First-principles data

When BaSrF4 [P21/c] is calculated with DFT-r2SCAN, the net magnetization is 0.0 μ_B/atom.
When MgCeF6 [Fm-3m, no. 225] is calculated with DD-r2SCANH with spin-orbit coupling, the Eg^dir − Eg (DD-r2SCANH) is 0.00 eV.
When LuNaSe2 [R-3m, no. 166] is calculated with DFT-r2SCAN, the D_calc is 6.02 g cm⁻³, the signed distance to the hull of all other phases (positive above) is -148 meV per atom and the E_coh is 4.55 eV/atom.
We ran DFT-HSE06 on Hg2As2O3 [I213, no. 199] and found that its theoretical bandgap energy is 0.0 eV.
We ran r2SCAN+rVV10 on Pt2NiFe [P4/mmm, no. 123] and found that its E_f is -0.3 eV/atom.
We ran HSEsol on BaRaTe2 [P4/mmm, no. 123] and found that its net magnetization is 0.0 μ_B/atom.
When Co4K3O8 [P-4, no. 81] is calculated with r2SCAN+U, the volume per atom is 16 Å³/atom.
When Mn2RbAs2H [I4mm, no. 107] is calculated with DFT-r2SCAN, the E_f is -0.5 eV/atom.
We ran DFT-PBE on AlNiZrLi [F-43m, no. 216] and found that its net magnetization is 0.0 μ_B/atom.
We ran r2SCAN+rVV10 on antifluorite Rb2Te [Fm-3m] and found that its volume per atom is 51 Å³/atom.
When Y3Sc3RuPd2 [P-62m] is calculated with DFT-PBE, the E_f is -0.6 eV/atom.
When HgIn2O4 [Fd-3m] is calculated with r2SCAN+rVV10, the volume per atom is 14 Å³/atom.
We ran DFT-r2SCAN on CoFe3Sc2 [P63/mmc, no. 194] and found that its net magnetization is 1.1 μ_B/atom.
We ran HSE06+D3 on MgI2 [I-42d, no. 122] and found that its volume per atom is 38 Å³/atom. Experimentally, MgI2 (P-3m1) has a volume of 34.18 Å³/atom (150 K, diffraction).
We ran DFT-r2SCAN on InAgZr2 [I4/mmm, no. 139] and found that its D_calc is 7.99 g cm⁻³, its signed distance to the hull of all other phases (positive above) is 50 meV per atom, its E_coh is 4.38 eV/atom and its DOS at the Fermi level is 0.66 per eV per atom.
We ran r2SCAN+rVV10 on PdCuNaO2 [Imma, no. 74] and found that its E_f is -0.9 eV/atom.